First-principles data

Q: What does HSE06+D3(BJ) give for C$_6$H$_2$Br$_2$N$_2$O [P2$_1$2$_1$2$_1$] (under 3 GPa pressure)?
A: The calculated min. direct gap is 2.631 eV and the hole effective mass (harmonic mean over directions) is 5.590 m_e.

Task: estimate the mBJ result for coesite (silica) (under biaxial strain of +1% in the (100) plane).
Answer: calculated min. direct gap 8.122 eV
In the lab, unstrained SiO2 (P42/mnm) shows an optical gap of 8.75 eV (single crystal, 290 K, optical absorption threshold).

Q: What does GW (G₀W₀@PBEsol) give for Zn$_6$STe$_5$ [P3m1]?
A: The calculated min. direct gap is 1.301 eV.

Q: What does HSE06 give for Cs2AgRhCl6 [Fm-3m] (on the lattice of Rb2AgRhCl6)?
A: The calculated min. direct gap is 2.333 eV and the hole effective mass (harmonic mean over directions) is 3.084 m_e.